Simulation summary

Crystal & Space group & Case & Functional & Remark & Result & lab value \\
\hline
Ag$_2$MnF$_6$ & C2/m, No. 12 & - & PBEsol & - & largest atomic spin magnetic moment 2.553 μ_B & - \\
Ti$_3$Sn & Pm-3m, No. 221 & substitutional Pb impurity at the Ti site (PbTi), 1 in 24 & PBEsol & - & energy of substitution 0.78 eV & - \\
HfS$_2$Cl$_2$ & C2/m, No. 12 & - & r2SCAN+D3(BJ) & - & heat of formation -1.67 eV atom⁻¹ & - \\
Sr$_3$Al$_2$Sn$_2$ & Immm, No. 71 & - & r²SCAN & - & electronic density of states near the Fermi level (within about 0.2 eV) 0.273 states/eV per atom & - \\
Y$_2$FeC$_2$ (0 0 1) & C2/m, No. 12 & 11.3 Å film & r²SCAN & doubtful & work function φ 2.26 eV & - \\
Hf2ZrTaS8 & Cm & N substituting for S (site 6 of 8), 1 in 16 & rVV10 & - & electronic density of states near the Fermi level (within about 0.4 eV) 0.220 states/eV per atom & - \\
CsHgBrICl & P2$_1$/m, No. 11 & - & PBEsol & doubtful: the cell and its end members may not have kept one structure & formation energy referenced to the P21/m phases of CsHgBrI$_2$ and CsHgBrCl$_2$ -4.650 meV/atom & - \\
brownmillerite-type dicalcium aluminate & - & - & PBEsol & - & electron effective mass m* 0.45 m0 & - \\
ZrTe$_2$S & P2$_1$/m, No. 11 & - & r2SCAN+D3(BJ) & - & electronic density of states near the Fermi level (within about 0.4 eV) 0.207 states/eV per atom; formation energy referenced to the P21/m phases of ZrS$_3$ and ZrTe$_3$ 43.82 meV/atom & - \\
TaCu2 & P6/mmm & - & PET-OMat-S (machine-learned potential) & - & atomic volume 13.8 A^3/atom & - \\
Ca$_5$Ag$_4$Zn (1 1 0) & P4/mmm, No. 123 & 10.3 Å film & r2SCAN+D4 & - & electronic density of states near the Fermi level (within about 0.2 eV) 0.751 states/eV per atom & - \\
CoNi$_3$Cu$_2$ & Pmn2$_1$, No. 31 & - & PBEsol & - & electronic density of states near the Fermi level (within about 0.4 eV) 1.180 states/eV per atom; spin polarisation near the Fermi level -56.27 %; shear modulus (VRH average) 78.20 GPa; Young's modulus E in the Hill approximation 208.4 GPa; largest atomic spin magnetic moment 1.701 μ_B; VRH Poisson's ratio 0.332 & - \\
Ta$_3$S$_4$ (0001) & P6$_3$/m, No. 176 & 8.3 Å film & HSE06 & doubtful: it includes the strain energy of another functional's geometry & surface energy per unit area 1.20 J/m^2 & - \\
MgY$_3$Ir$_2$ (1 0 1) & P4/mmm, No. 123 & 9.9 Å film & HSE03 & - & work function φ 3.47 eV & - \\
Pb$_4$SnSSe$_4$ (1 0 0) & I4/m, No. 87 & 9.5 Å film & r²SCAN & - & VBM depth below vacuum 4.73 eV & - \\
ordered Mg$_{0.4}$Cd$_{0.2}$Zn$_{0.4}$Te (1 0 0) & I-4m2, No. 119 & 6.7 Å film & r2SCAN+D3(BJ)-ATM+SOC & doubtful: it includes the strain energy of another functional's geometry & surface energy per unit area 0.43 J/m^2 & - \\
IrTe$_5$ & - & (010) thin film, about 8 Å thick & PBEsol & - & work function φ 4.77 eV & - \\
MgScNiCu & F-43m, No. 216 & neutral Ni-on-Mg antisite (NiMg), 32-atom cell, from the pure elements & HSE06 & doubtful: it includes the strain energy of another functional's geometry & E$_{form}$ 0.58 eV & - \\
RhIn$_2$ (1 1 1) & Fm-3m, No. 225 & 3.6 Å film & WC+SOC & doubtful & electronic density of states near the Fermi level (within about 0.2 eV) 0.639 states/eV per atom & - \\
BaIrAs2 & Cmcm & (100) surface, 11.5 Å film & r²SCAN & - & calculated band-gap energy 0.00 eV & - \\
SrMg6Ga2 & P4/mmm & In substituting for Mg (site 1 of 3), 1 in 24 & PET-MAD-S 1.6 (machine-learned potential) & - & energy of substitution -0.55 eV & - \\
zinc peroxide & Pa-3, No. 205 & substitutional As impurity at the Zn site (AsZn), 1 in 16 & HSE06 & - & calculated widest DOS gap near the Fermi level E$_F$ 3.080 eV; calculated occupied-unoccupied gap 0.000 eV & ZnO2 (Pa-3): band gap 4.6 eV (nanostructure, optical absorption) \\
Mg$_2$YSi$_2$ & P2/m, No. 10 & - & r²SCAN & - & electronic density of states near the Fermi level (within about 0.4 eV) 0.310 states/eV per atom & - \\
Ca$_5$PdAg$_4$ (1 1 0) & P4/mmm, No. 123 & 5.1 Å film & r²SCAN & - & work function φ 2.61 eV & - \\